Calculated properties

Q: What does Stillinger-Weber (force field) give for trigonal Zn2Hg2SSe3 (P3m1) (under biaxial strain of +1.6% in the (0001) plane)?
A: The energy relative to the unstrained cell is 4.503 meV/atom and the mean in-plane stress, positive in tension is 1.831 GPa.

Task: estimate the Stillinger-Weber (force field) result for hexagonal ZnS (P63mc).
Answer: volume 19.8 Å³ per atom
Experimentally, it has a volume of 19.78 Å³/atom (16-layer polytype, diffraction).

Q: What does HSE06 give for cubic K3AlF6 (under biaxial strain of +1% in the (001) plane)?
A: The density is 2.632 g/cm³, the mean distance to the nearest neighbour is 2.136 Å, the shortest distance from F to its first shell of neighbours is 1.809 Å, the longest distance from F to its first shell of neighbours is 1.821 Å and the strain normal to the (001) plane is -0.339 %.

Task: estimate the PET-OMat-S (machine-learned potential) result for orthorhombic Zn10SeSTe8 (C222).
Answer: shear modulus (Hill average) 22.59 GPa, Young's modulus (Hill average) 58.06 GPa, Poisson's ratio (Hill average) 0.285, longitudinal speed of sound in a polycrystal 3.762 km/s, transverse speed of sound in a polycrystal 2.062 km/s and elastic Debye temperature 225.7 K